{"compound": "ZrMo5N6", "space_group": "C2/m", "system": "+3% biaxial strain in the (010) plane", "method": "GGA-PBEsol", "unit-cell parameter a [Å]": 15.31, "unit-cell edge length b [Å]": 2.820, "lattice constant c [Å]": 5.862, "crystal density [g/cc]": 8.593, "mean nearest-neighbor separation [Å]": 2.175, "minimum first-shell coordination distance d_min of Zr [Å]": 2.273}
{"compound": "cubic NbYBa2O6", "space_group": "Fm-3m", "method": "PET-OMat-S (machine-learned potential)", "volume per atom [A^3/atom]": 15.6, "experimental value": "volume 14.99 Å³/atom (diffraction)"}
{"compound": "monoclinic BiAgO2", "space_group": "C2/m", "method": "SevenNet-l3i5+D3(BJ) (machine-learned potential)", "volume per atom [A^3/atom]": 18.4}
{"compound": "hexagonal WS2", "space_group": "P63/mmc", "system": "-0.8% (0001) biaxial strain", "method": "GW (G0W0@LDA)", "calculated VBM–CBM gap [eV]": 1.38, "experimental value": "unstrained WS2 (2H, P63/mmc): band gap 1.3 eV (indirect)"}
{"compound": "trigonal Cr2CaGe2O8", "space_group": "P-3c1", "method": "PBE+U", "largest atomic spin magnetic moment [Bohr magnetons]": 2.870}
{"compound": "RbKS3", "space_group": "Cmc21", "method": "GGA-PBEsol", "remark": "without LO-TO splitting", "highest Γ-point phonon frequency [cm^-1]": 456}
{"compound": "monoclinic AlGa5P4As2", "space_group": "Cm", "system": "-3% (100) biaxial strain", "method": "PBE+D3(BJ)", "calculated Eg (direct) [eV]": 1.311}
{"compound": "Pb4C3Ge", "space_group": "Cm", "method": "optB88-vdW", "average DOS within approximately ±0.2 eV of the Fermi level [states/eV per atom]": 0.343}
{"compound": "tetragonal Mn2Nd2BaO7", "space_group": "I4/mmm", "method": "PBE+U", "unit-cell parameter a [Å]": 3.962, "lattice constant c [Å]": 20.56}
{"compound": "Heusler Ni2MnSb", "space_group": "Fm-3m", "method": "r²SCAN", "magnetic moment [μB per atom]": 1.05, "experimental value": "saturation moment per atom 0.925 μB (low-temperature magnetization)"}
{"compound": "monoclinic ordered Ga0.75Al0.25As", "space_group": "Cm", "system": "+1% biaxial strain parallel to (001), zero out-of-plane strain", "method": "GGA-PBEsol", "mean nearest-neighbor separation [Å]": 2.464, "minimum first-shell coordination distance d_min of Ga [Å]": 2.462, "distance from gallium to the furthest atom in its first coordination sphere [Å]": 2.472}
{"compound": "BaSrTiSnO6", "space_group": "Pmmm", "method": "r²SCAN", "remark": "without LO-TO splitting", "highest Γ-point phonon frequency [cm^-1]": 768}
{"compound": "monoclinic GePSe3", "space_group": "P21/c", "method": "vdW-DF2", "formation energy from the elements [eV/atom]": -0.16}
{"compound": "orthorhombic ordered Ba0.5Ca0.5TiO3", "space_group": "Cmcm", "method": "GGA-PBEsol", "remark": "doubtful", "harmonic mean of the directional hole effective masses [m_e]": 2.017}
{"compound": "cubic AlNiReLu", "space_group": "F-43m", "system": "+3.6% (001) biaxial strain", "method": "GGA-PBE", "average DOS within approximately ±0.2 eV of the Fermi level [states/eV per atom]": 0.838}
{"compound": "ZnGa2S4", "space_group": "R3m", "method": "rev-vdW-DF2", "energy relative to the I-4 phase [meV/atom]": 135.1}
{"compound": "cubic ReMgSrBaO6", "space_group": "F-43m", "system": "-1.5% uniaxial deformation along [001]", "method": "PET-OMat-S (machine-learned potential)", "volume per atom [A^3/atom]": 13.1}
{"compound": "4H-SiC", "system": "+3% uniaxial deformation along [0001]", "method": "GGA-PBE", "⟨ε⊥⟩ [%]": -0.222}
{"compound": "trigonal GeReSe4", "space_group": "P3m1", "system": "at 1.5 GPa", "method": "rev-vdW-DF2", "average DOS within approximately ±0.2 eV of the Fermi level [states/eV per atom]": 0.630, "spin polarization ratio near the Fermi energy [%]": 53.71, "largest atomic spin magnetic moment [Bohr magnetons]": 0.660}
{"compound": "periclase (MgO)", "method": "GGA-PBEsol", "calculated Eg (direct) [eV]": 4.429, "experimental value": "band gap 8.0 eV (rock-salt, approximate value)"}
{"compound": "hexagonal WSiC2", "space_group": "P63mc", "system": "-3% (11-20) biaxial strain", "method": "GGA-PBEsol", "unit-cell parameter a [Å]": 3.034, "lattice constant c [Å]": 10.89, "crystal density [g/cc]": 8.797, "mean nearest-neighbor separation [Å]": 1.896, "minimum first-shell coordination distance d_min of Si [Å]": 1.840, "distance from silicon to the furthest atom in its first coordination sphere [Å]": 1.896}
{"compound": "trigonal HfSSe", "space_group": "P3m1", "system": "[1-100], [11-20] shear strain component = +1.5%", "method": "PBE+D3(BJ)", "mean nearest-neighbor separation [Å]": 2.578, "minimum first-shell coordination distance d_min of Se [Å]": 2.664, "distance from selenium to the furthest atom in its first coordination sphere [Å]": 2.678}
{"compound": "RbNiCl3", "space_group": "P63/mmc", "method": "GGA-PBE", "remark": "doubtful", "conduction-band effective mass [m_e]": 3.67}
{"compound": "trigonal SnNbS3Se", "space_group": "P3m1", "method": "r²SCAN+rVV10", "remark": "doubtful: it includes the strain energy of another functional's geometry", "formation energy from the elements [eV/atom]": -0.80}